## Zr2TiHfO8 in #5
rev-vdW-DF2 results
computed smallest direct gap: 3.070 eV

## Mg4Cd4S7Se in P3m1, on the lattice of Mg4Zn4S7Se
DFT (r2SCAN) results
computed smallest direct gap: 2.604 eV

## C9H8BrNS in P-1
r2SCANh results
computed smallest direct gap: 2.959 eV

## VRbBr6 in #216, +3% strain applied along the [001] axis
hybrid DFT (HSE06) results
computed smallest direct gap: 1.301 eV

## AlCr in #227, +3% (110) biaxial strain
HISS results
computed smallest direct gap: 1.882 eV
largest spin moment on one atom: 3.374 μB

## AlInSc2N4 in #8
r2SCAN+rVV10 results
computed smallest direct gap: 1.952 eV

## B2Al2NP3 in #156
hybrid DFT (HSE06) results
computed smallest direct gap: 0.482 eV

## ZnNaCsS2 in #15, -3% strain applied along the [100] axis
hybrid DFT (HSE06) results
computed smallest direct gap: 3.532 eV
hole mass (harmonic mean over directions): 0.865 m_e
energy relative to the unstrained cell: 1.318 meV/atom
uniaxial stress, positive in tension: -0.477 GPa

## Li2MgSiSe4 in #121
r2SCAN-L results
computed smallest direct gap: 2.671 eV

## Mg2Ge5ZnO8 in #99, P = 2 GPa
hybrid DFT (HSE06) results
computed smallest direct gap: 1.933 eV
median energy of the optical transitions: 6.808 eV

## KTlI2 in R-3m, at 8 GPa
hybrid DFT (HSE06) results
computed smallest direct gap: 3.663 eV
hole mass (harmonic mean over directions): 0.513 m_e

## C18H16N2O4 in #2, -2% (100) biaxial strain
PBEsol0 results
computed smallest direct gap: 4.306 eV

## CaK2I4 in #139
DD-PBE0 results
computed smallest direct gap: 5.739 eV

## WMo3O12 in #8, +3% biaxial strain in (001), no Poisson relaxation
GW (G0W0 from HSE06) results
computed smallest direct gap: 4.075 eV

## HfCaN2O8 in #147
DFT (PBEsol) results
computed smallest direct gap: 3.861 eV

## CoNbSi in #216
r2SCAN+rVV10 results
computed smallest direct gap: 1.459 eV

## α-nitrogen (N), +1.5% shear, axes [001] and [110]
DD-r2SCANH results
computed smallest direct gap: 14.55 eV
measured: N2 (Pa-3): optical gap = 8.5 eV (film, 6 K, VUV absorption)

## In4Ag4Se5S3 in #1
DFT (PBEsol) results
remark: doubtful: the gap is so narrow that the bands may be crossed or inverted
computed smallest direct gap: 0.143 eV

## Si2GeSn in #25, +3% (001) biaxial strain
B3PW91 results
computed smallest direct gap: 1.291 eV

## hafnium silicate in #216, +2.4% strain applied along the [110] axis
hybrid DFT (HSE06) results
computed smallest direct gap: 6.237 eV

## Bi2O2ClBr, isolated sheet, +1% equibiaxial in-plane strain
hybrid DFT (HSE06) results
computed smallest direct gap: 3.978 eV

## Tl2GeClBr5 in #107
hybrid DFT (HSE06) results
computed smallest direct gap: 2.002 eV

## Al4Na4As3P in #1, fixed Na4In4As3P cell
DFT (PBEsol) results
remark: doubtful: the gap is so narrow that the bands may be crossed or inverted
computed smallest direct gap: 0.583 eV

## Rb2Na2Cu2SbP in Pm
DFT (PBEsol) results
computed smallest direct gap: 0.698 eV